* TaV5 in #164: HSE06 computed VBM–CBM gap 0.0 eV
* Hf2InN in #160: r2SCAN heat of formation -1.1 eV atom⁻¹
* Pd3Se2 in R32, at 7.5 GPa: r2SCAN lowest zone-center optical phonon frequency (negative if imaginary) 127.4 1/cm
* AgH4WNS4 in I-4: vdW-DF2 lowest zone-center optical phonon frequency (negative if imaginary) -189.7 1/cm
* Cs2CaI2Cl2 in #139: r2SCAN+D3(BJ) heat of formation -2.2 eV atom⁻¹
* tetragonal strontium hafnium oxide: PBEsol computed smallest direct gap 4.092 eV [expt.: SrHfO3 (Pnma): band gap 6.1 eV (film, spectroscopic ellipsometry)]
* NiAs-type titanium monosulphide: HSE06 atomic volume 14 Å³/atom [expt.: volume 15.18 Å³/atom (diffraction)]
* Sn2Ge3S2Te3 in #8, -1% uniaxial strain along [100]: PBEsol computed smallest direct gap 0.266 eV
* LuCoC2 in #38: SCAN+rVV10 near-Fermi-level density of states (DOS, window half-width ≈ 0.2 eV) 0.347 states/eV per atom
* Ta2VCrCo2 in #12: PBEsol atomic volume 13 Å³/atom
* Nb2ZrTiN4 in #156, on the lattice of Hf2ZrTiN4: HSEsol computed VBM–CBM gap 0.0 eV
* VCrB2 in #38, at 10 GPa: PBEsol near-Fermi-level density of states (DOS, window half-width ≈ 0.2 eV) 0.526 states/eV per atom, mean Fermi speed 3.648 10⁵ m/s